First-principles data

Q: What does SevenNet-l3i5 (machine-learned potential) give for NiWO4 (nickel tungsten oxide) in P2/c?
A: The mean atomic volume is 11 Å³ per atom.
Experiment gives NiWO4 (P2/c) a volume of 10.65 Å³/atom (diffraction).

Task: estimate the PBEsol result for Cs2PdPt2Se4 in Fmmm.
Answer: mean atomic volume 28 Å³ per atom

Task: estimate the r2SCAN+D3(BJ) result for beta-tridymite SiO2.
Answer: mean atomic volume 17 Å³ per atom
Measurements on it find a volume of 15.23 Å³/atom (diffraction).

Q: What does r2SCAN give for zinc-blende InSb in F-43m?
A: The mean atomic volume is 35 Å³ per atom.
Measurements on it find a volume of 33.98 Å³/atom (diffraction).

Task: estimate the PET-OMAD-S (machine-learned potential) result for Al10As2Sb3P5 in Pm.
Answer: mean atomic volume 23 Å³ per atom

Task: estimate the SevenNet-l3i5 (machine-learned potential) result for TiNbN2 (titanium niobium nitride) in P3m1.
Answer: mean atomic volume 13 Å³ per atom

Q: What does MACE-MPA-0 (machine-learned potential) give for Na2PtH4 (sodium platinum hydride) in I4/mmm?
A: The mean atomic volume is 13 Å³ per atom.
When it is measured, the volume is 13.49 Å³/atom (diffraction).

Q: What does r2SCAN give for ZnSiN2 in P3m1?
A: The mean atomic volume is 10 Å³ per atom.

Task: estimate the PBE result for Cd4P6ICl in C2.
Answer: mean atomic volume 24 Å³ per atom

Q: What does MACE-MPA-0 (machine-learned potential) give for SnSi2Ge3 in P3m1?
A: The mean atomic volume is 24 Å³ per atom.

Q: What does MACE-MPA-0 (machine-learned potential) give for TaVC (tantalum vanadium carbide) in P3m1?
A: The mean atomic volume is 13 Å³ per atom.

Q: What does PBEsol give for Sn2SO3 in R-3m?
A: The mean atomic volume is 16 Å³ per atom.

Task: estimate the PET-OMAD-S (machine-learned potential) result for SnTe2 (tin telluride) in Pa-3.
Answer: mean atomic volume 35 Å³ per atom

Task: estimate the revTPSS result for Ba2ZnTeO6 in Fm-3m.
Answer: mean atomic volume 14 Å³ per atom

Q: What does PBE give for Zr3TiO8 (zirconium titanium oxide) in C222?
A: The mean atomic volume is 14 Å³ per atom.

Task: estimate the PET-MAD-S 1.6 (machine-learned potential) result for Hf4CN3 in R-3m.
Answer: mean atomic volume 12 Å³ per atom

Task: estimate the PET-OMat-S+D3(BJ) (machine-learned potential) result for TiSnSi8C10 in R3m.
Answer: mean atomic volume 11 Å³ per atom

Task: estimate the PET-OMAD-S (machine-learned potential) result for Ba3SrCa2Mo2O12 in P-4m2.
Answer: mean atomic volume 14 Å³ per atom

Task: estimate the PBEsol result for Na5Li3O4 (sodium lithium oxide) in P-43m.
Answer: mean atomic volume 12 Å³ per atom

Q: What does LDA+U give for cubic perovskite SrZrO3?
A: The mean atomic volume is 14 Å³ per atom.
When SrZrO3 (Pnma) is measured, the volume is 13.79 Å³/atom (diffraction).

Q: What does PBE give for diamond-cubic Ge in Fd-3m?
A: The mean atomic volume is 24 Å³ per atom.
Experimentally, Ge (Fd-3m) has a volume of 22.64 Å³/atom (298 K, diffraction).

Q: What does SevenNet-0 (machine-learned potential) give for PbGeO4 in Cmmm?
A: The mean atomic volume is 12 Å³ per atom.

Q: What does PBE+D3(BJ) give for As4S2Se2Br3Cl in Pm?
A: The mean atomic volume is 24 Å³ per atom.

Q: What does r2SCAN give for intermetallic CaAu2Cd in Fm-3m?
A: The mean atomic volume is 21 Å³ per atom.